First-principles data

[PBEsol+U] Ni₅Ba₆O₁₅ (R32, rhombohedral): maximum site-projected spin moment = 1.770 Bohr magnetons
[r2SCAN+D3(BJ)-ATM] double perovskite strontium yttrium tantalate, Ru replacing Ta (Ru_Ta), 1 in 4 (remark: doubtful: differences from other cells or methods may come from unequal k-meshes, smearings or other settings): maximum site-projected spin moment = 1.806 Bohr magnetons
[r2SCANh] BiAt (C2/m, monoclinic), Pb replacing Bi (Pb_Bi) (5-fold site), 1 in 12: maximum site-projected spin moment = 0.247 Bohr magnetons
[PBEsol] Sr2RuZnO6 (C2/m), Na substituting for Sr, 1 in 8: maximum site-projected spin moment = 0.914 Bohr magnetons
[PBEsol+SOC] InIrMg₂O₆ (R3, rhombohedral) (remark: not the ground state; doubtful): maximum site-projected spin moment = 0.042 Bohr magnetons
[HSE06] AlNi₈ (I4/mmm, tetragonal): maximum site-projected spin moment = 0.822 Bohr magnetons
[PBEsol] TlSrSCl (R3m, rhombohedral), N replacing S (N_S), 1 in 7 (remark: doubtful: differences from other cells or methods may come from unequal k-meshes, smearings or other settings): maximum site-projected spin moment = 0.827 Bohr magnetons
[HSE06] lanthanum ferrite (Imma, orthorhombic): maximum site-projected spin moment = 4.187 Bohr magnetons [experimental value: LaFeO3 (Pnma): ordered moment 3.77 μB (powder, for Fe, time-of-flight neutron diffraction)]
[HSE06] Sr8AuAs5 (I-4), La substituting for Sr (site 2 of 2), 1 in 16 (remark: doubtful: the result may have an error that comes from the set-up or the analysis): maximum site-projected spin moment = 0.107 Bohr magnetons
[AM05] NiBa₂B₂O₆(010) (C2/m, monoclinic), 7.9 Å film: maximum site-projected spin moment = 1.581 Bohr magnetons
[LDA] Ti2Cl3I3 (Amm2): maximum site-projected spin moment = 0.000 Bohr magnetons
[EV93] Ge₄HfSnO₈ (P2/m, monoclinic), neutral Ge vacancy defect (v_Ge) (site 2 of 2), 42-atom cell (remark: doubtful: the result may have an error that comes from the set-up or the analysis): maximum site-projected spin moment = 0.250 Bohr magnetons